Calculated properties

Mg3Cd2ZnTe6 (space group P-4m2), Bi substituting for Te (site 2 of 3), 1 in 24 | DSH (remark: doubtful) | theoretical widest gap in the density of states around EF 1.144 eV | total magnetic moment per cell 1 μ_B | largest on-site spin moment 0.311 μ_B
ordered PbSe0.25Te0.75 (space group Pm, no. 6), neutral point defect Se_{Te} (site 1 of 3), cell size N_atoms = 32 | BLYP | theoretical widest gap in the density of states around EF 0.351 eV | theoretical energy gap between occupied and unoccupied states 0.351 eV
Cd4Zn3Te7 (space group Imm2), neutral Zn vacancy (site 3 of 3), 28-atom cell | DFT-LDA (remark: doubtful) | theoretical widest gap in the density of states around EF 0.677 eV
ScGa4AlN6 (space group P3m1, no. 156), neutral point defect V_{N} (site 4 of 6), cell size N_atoms = 36 | evGW0@r²SCAN | theoretical widest gap in the density of states around EF 1.510 eV | theoretical energy gap between occupied and unoccupied states 1.337 eV
Na2AgTlF6 (space group R3, no. 146), neutral point defect Tl_{Ag}, cell size N_atoms = 40 | DFT (PBEsol) (remark: doubtful) | theoretical widest gap in the density of states around EF 1.716 eV
alpha-SnS (space group Pnma), As substituting for Sn, 1 in 16 | HSE06 hybrid DFT | theoretical widest gap in the density of states around EF 0.689 eV | theoretical energy gap between occupied and unoccupied states 0.000 eV; vs observed: undoped SnS (orthorhombic layered, Pnma): band gap 1.15 eV (80 K, optical absorption)
SrYCuSe3 (space group P21/m, no. 11), point defect Sb_{Se} (next to 1 Cu), on 1 of 12 sublattice sites | HSE06 hybrid DFT | theoretical widest gap in the density of states around EF 1.236 eV | theoretical energy gap between occupied and unoccupied states 0.000 eV
Sr3Bi2 (space group R-3) | PBE0+SOC (remark: doubtful: the k-mesh, or the interpolation on it, may be too coarse) | theoretical widest gap in the density of states around EF 0.592 eV | theoretical energy gap between occupied and unoccupied states 0.592 eV
TiO2-II, point defect Cu_{Ti}, 25% Cu-doped | PBEsol+SOC | theoretical widest gap in the density of states around EF 1.852 eV | theoretical energy gap between occupied and unoccupied states 0.000 eV; vs observed: TiO2 (Pbcn): optical gap 3.18 eV (nanostructure, roughly, taken as an indirect gap, at an unstated temperature, by EELS and diffuse reflectance, on a nanocrystalline powder)
In2Ga2P3As (space group P1), neutral Ga vacancy (site 4 of 4), 32-atom cell | DFT (PBEsol) (remark: doubtful: the moment doesn't fit the electron count, so bands are partly filled on this k-mesh) | theoretical widest gap in the density of states around EF 0.227 eV | theoretical energy gap between occupied and unoccupied states 0.000 eV
Ba3OS2 (space group P-3m1, no. 164), neutral point defect O_{i}, cell size N_atoms = 24 | DD-r²SCANH | theoretical widest gap in the density of states around EF 3.594 eV | theoretical energy gap between occupied and unoccupied states 3.594 eV
Sn2Si5Ge7 (space group P1, no. 1) | evGW@r²SCAN | theoretical widest gap in the density of states around EF 0.878 eV | theoretical energy gap between occupied and unoccupied states 0.878 eV
titanite-type CaGe2O5 (space group C2/c, no. 15), point defect Mg_{Ge} (4-fold site), 25% Mg-doped | AK13 | theoretical widest gap in the density of states around EF 3.038 eV | theoretical energy gap between occupied and unoccupied states 0.000 eV
B8N3P4As (space group Pmm2, no. 25), point defect Al_{B} (site 1 of 6), on 1 of 32 sublattice sites | GFN1-xTB (tight binding) | theoretical widest gap in the density of states around EF 0.913 eV | theoretical energy gap between occupied and unoccupied states 0.913 eV
Ba2PrSbO6 (space group R-3) | PBEsol+SOC | theoretical widest gap in the density of states around EF 2.908 eV | theoretical energy gap between occupied and unoccupied states 0.000 eV
Na2MnSnBr6 (space group R3, no. 146), neutral point defect Na_{Sn}, cell size N_atoms = 40 | HSE06 hybrid DFT | theoretical widest gap in the density of states around EF 2.936 eV | theoretical energy gap between occupied and unoccupied states 0.000 eV | total magnetic moment per cell 19 μ_B | largest on-site spin moment 4.623 μ_B
ZnGa2O4 (space group I41/amd), Ag substituting for Ga, 1 in 8 | HSE06 hybrid DFT (remark: doubtful) | theoretical widest gap in the density of states around EF 1.483 eV
Pb7F12Br2 (space group P-6, no. 174) | DSH+SOC | theoretical widest gap in the density of states around EF 5.792 eV | theoretical energy gap between occupied and unoccupied states 5.792 eV
LiTl2GaF6 (space group P-3m1, no. 164), neutral point defect V_{Tl}, cell size N_atoms = 30 | B3PW91 | theoretical widest gap in the density of states around EF 3.993 eV | theoretical energy gap between occupied and unoccupied states 1.951 eV | total magnetic moment per cell 1 μ_B | largest on-site spin moment 0.493 μ_B
Au3TaSe4 (space group P-43m, no. 215), point defect Mg_{Au}, on 1 of 12 sublattice sites | HSE06 hybrid DFT | theoretical widest gap in the density of states around EF 1.034 eV | theoretical energy gap between occupied and unoccupied states 0.000 eV
RbH3O2 (space group Cmc21, no. 36), point defect Cs_{Rb}, on 1 of 6 sublattice sites | SOGGA | theoretical widest gap in the density of states around EF 4.158 eV | theoretical energy gap between occupied and unoccupied states 4.158 eV
ScAgPtO4 (space group Imma, no. 74), neutral point defect V_{Ag}, cell size N_atoms = 28 | DFT-LDA | theoretical widest gap in the density of states around EF 0.945 eV | theoretical energy gap between occupied and unoccupied states 0.000 eV
Pb8S4SeTe3 (space group P-1, no. 2), neutral point defect V_{Pb} (site 3 of 4), cell size N_atoms = 32 | HSE06 hybrid DFT | theoretical widest gap in the density of states around EF 1.153 eV | theoretical energy gap between occupied and unoccupied states 0.000 eV
CuTa2O6 (space group Imm2, no. 44), point defect Au_{Cu}, on 1 of 4 sublattice sites | PBE0 (remark: doubtful) | theoretical widest gap in the density of states around EF 2.156 eV; vs observed: undoped CuTa2O6 (phase not stated): band gap 2.4 eV (approximate)